First-principles data

r²SCAN predicts that PbGe₃Si in #44 has a DOS near E_F (about ±0.2 eV) of 0.060 states/eV per atom.
r²SCAN gives Cu₃SbSe₄ in #121 a formation energy of -0.2 eV atom⁻¹. As measured, it has a formation enthalpy of -178.6 kJ/mol (powder, 298 K, EMF).
PBEsol gives SnAu₂Sr in #166 an in-plane ρ_0 × λ (⊥ c) of 10.79 10⁻¹⁶ Ω m², a Hill-averaged Poisson ratio of 0.325, an aggregate compressional wave velocity V_P of 2.799 km s⁻¹, a S-wave velocity of the polycrystalline material of 1.426 km s⁻¹ and a Θ_D (elastic) of 163.2 K.
r²SCAN gives full-Heusler SnPd₂Hf (+1.6% biaxial strain in the (001) plane) (remark: without LO-TO splitting) a highest optical phonon frequency at Γ of 154 cm-1.
LDA gives TiPt2In in Fm-3m (on the lattice of TiNi2In) (remark: without LO-TO splitting) a highest optical phonon frequency at Γ of 272 cm-1.
r²SCAN gives Mn2ZnGaGe2 in Cmcm a density of 7.224 g/cm^3, a ⟨d_NN⟩ of 2.511 Å, a lattice parameter along the a axis of 5.478 Å, a lattice parameter b of 11.94 Å, a cell length c of 5.487 Å and an average distance d_avg from Ga to the 9 nearest atoms of 2.660 Å.
HSE06 gives AuCa₂O₂Br in #166 (-4.5% biaxial strain in the (0001) plane, other dimensions held) a computed smallest direct gap of 3.858 eV, an E_strained − E_unstrained of 41.11 meV per atom and an average in-plane normal stress (+ tensile, − compressive) of -8.066 GPa.
r2SCAN+D3(BJ) predicts that LiI in #164 (+0.5% uniaxial strain along [1-100]) has an atomic volume of 32 Å^3/atom. In experiments on unstrained LiI (Fm-3m), the volume is 27.00 Å³/atom (diffraction).
HSE06 predicts that AgCuAu in #156 has a DOS near E_F (about ±0.2 eV) of 0.227 states/eV per atom.
PBEsol gives ZrVB4 in P6/mmm (2 + 2 superlattice) an atomic volume of 9 Å^3/atom.
PBEsol gives In₂Mg₆Eu in #123 a frequency of the lowest Γ-point optical mode (negative values denote imaginary frequencies) of 58.27 cm-1.
PBEsol predicts that Cu₃SrS₃O in #6 (remark: doubtful: the cell and its end members may not have kept one structure) has a mixing enthalpy with respect to Cmmm SrCu₃O₄ and Cmmm SrCu₃S₄ of 37.10 meV per atom.
MS2 gives tetragonal YC₂ in #139 (+1% uniaxial strain along [110]) a DOS near E_F (about ±0.2 eV) of 0.255 states/eV per atom and an avg. Fermi velocity v_F of 9.307 10⁵ m/s.
PBEsol predicts that PbZn3TeSSe2 in Cm has an average electron effective mass of 0.23 m_0.
r²SCAN predicts that Pd₃Ba₂P in #25 has a computed energy band gap of 0.0 eV.
PET-MAD-S 1.6 (machine-learned potential) gives KNaBaSn in F-43m a formation energy of -0.4 eV atom⁻¹.